DFT results

γ-copper(I) iodide (F4̄3m), at 8 GPa
functional: PBEsol+U
calculated smallest direct gap: 2.010 eV
measured: CuI (sphalerite, F-43m) at ambient pressure: band gap 2.95 eV (298 K, direct)

Ga₄S₂SeTe (P3m1)
functional: DFT (LDA)
formation energy: -0.59 eV/atom

AlAs₅Ga₆P₂ (Cm)
functional: DFT-PBEsol
formation energy: -0.34 eV/atom

GaInSe₆Y₂ (P6̄m2)
functional: DFT (LDA)
remark: without LO-TO splitting
highest zone-center phonon: 257 cm-1

HfSnTe₈Zr₂, 2D sheet
functional: DFT-PBE
calculated band gap: 0.00 eV

AlGaPSb (R3m), +2% biaxial strain in the (0001) plane
functional: DFT-PBE
strain normal to the (0001) plane: -0.867 %

GeO₆Si₂ (C222), -3% biaxial strain in the (100) plane
functional: DFT-PBEsol
remark: doubtful
shortest distance from Ge to its first shell of neighbours: 1.741 Å
longest distance from Ge to its first shell of neighbours: 1.741 Å

Ga2AlP2As (P3m1), +2% uniaxial strain along [1-100]
functional: DFT-PBEsol
volume: 21.2 Å³/atom

bcc Fe (Im-3m), +2% biaxial strain in the (001) plane
functional: EAM (force field)
volume: 12.0 Å³/atom
measured: unstrained Fe (Im-3m): volume 11.84 Å³/atom (diffraction)

Fe₃Ni₅ (Pmm2)
functional: PW91
density of states within about 0.2 eV of the Fermi level: 0.991 states/eV per atom
spin polarisation near the Fermi level: -64.19 %
largest spin moment on one atom: 2.696 μB

Co2Cu (P-3m1), +3% biaxial strain in the (0001) plane, other dimensions held
functional: MEAM (force field)
energy relative to the unstrained cell: 25.97 meV/atom
mean in-plane stress, positive in tension: 11.15 GPa

B2NP (P3m1), at 1.5 GPa
functional: GFN1-xTB (tight binding)
volume: 9.7 Å³/atom

ordered InP₀.₅As₀.₅ (R3m), +3% uniaxial strain along [11-20], other dimensions held
functional: DFT-PBEsol
energy relative to the unstrained cell: 7.516 meV/atom
uniaxial stress, positive in tension: 2.955 GPa

W2MoO9 (Cmmm), +2.4% uniaxial strain along [010]
functional: DFT-PBEsol
remark: doubtful: the gap is so narrow that the bands may be inverted
hole mass (harmonic mean over directions): 1.863 m_e

C (Fd-3m), +3% biaxial strain in the (001) plane
functional: DFT-HSE06
calculated band gap: 4.25 eV
measured: unstrained C (diamond, Fd-3m): band gap 5.3 eV (0 K)

Hf2ZrS6 (C2/m)
functional: r2SCAN+D3(BJ)-ATM
remark: without LO-TO splitting
highest zone-center phonon: 338 cm-1

IO₂SbTh₂ (P4mm)
functional: DFT-r2SCAN
remark: doubtful: it relaxed to a cell whose proportions differ from the given one's by over 8%
lowest optical phonon at the zone centre (negative if imaginary): 57.51 cm⁻¹

AlInPSb (P3m1)
functional: PET-OMat-S (machine-learned potential)
remark: without LO-TO splitting
highest zone-center phonon: 395 cm-1

Ru4HfTaSi4 (P4/mmm)
functional: PET-OMat-S (machine-learned potential)
formation energy: -0.53 eV/atom

Ca3AsSb (Pmm2), +1% biaxial strain in the (001) plane
functional: DFT-PBE
lowest optical phonon at the zone centre (negative if imaginary): 69.28 cm⁻¹

In4TeS3, sheet, +2% biaxial strain in its plane
functional: MACE-MPA-0 (machine-learned potential)
energy relative to the unstrained cell: 4.155 meV/atom
mean in-plane stress, positive in tension: 0.595 N/m

ordered WSe₁.₅S₀.₅, 2D sheet, +1% biaxial strain in its plane
functional: PW91
remark: doubtful
ionization potential: 5.35 eV

CoPtPdNi (Pm)
functional: DFT-PBEsol
formation energy: -0.02 eV/atom

gallium selenide (F4̄3m)
functional: PBE+D3(BJ)
density of states within about 0.2 eV of the Fermi level: 0.745 states/eV per atom
mean Fermi velocity: 4.121 10⁵ m/s
energy relative to the P-6m2 structure: 380.9 meV/atom

AlSbSeTe2 (R3m)
functional: DFT (LDA)
shear modulus (Hill average): 17.99 GPa
Young's modulus (Hill average): 46.74 GPa
elastic constant C11: 81.45 GPa
elastic constant C12: 36.27 GPa
elastic constant C13: 21.65 GPa
elastic constant C33: 46.44 GPa

ordered Sn₀.₅Ge₀.₅Se (Cmc2₁), +2.4% biaxial strain in the (100) plane, other dimensions held
functional: GLLB-SC
calculated smallest direct gap: 0.724 eV

ordered Zr₀.₂₅Ti₀.₇₅O₂ (P4̄m2), +0.75% uniaxial strain along [110]
functional: GFN1-xTB (tight binding)
calculated smallest direct gap: 1.642 eV

HfMoN₂Ru₂ (P4mm)
functional: DFT (LDA)
density of states within about 0.2 eV of the Fermi level: 0.746 states/eV per atom

FeO₄Zn₃ (Pmn2₁)
functional: DFT-r2SCAN
magnetic moment: 0.51 μB/atom

lithium phosphide (Fm3̄m)
functional: r2SCAN+D3(BJ)
Poisson's ratio (Hill average): 0.155
longitudinal speed of sound in a polycrystal: 7.994 km/s
transverse speed of sound in a polycrystal: 5.106 km/s
elastic Debye temperature: 716.4 K

GeOS (P4/nmm)
functional: r2SCAN+rVV10
volume: 13.8 Å³/atom

AgAuTe (Cmcm), -1.5% uniaxial strain along [001]
functional: PET-OMat-S+D3(BJ) (machine-learned potential)
remark: doubtful: it relaxed to a cell whose proportions differ from the given one's by over 8%; without LO-TO splitting
highest zone-center phonon: 183 cm-1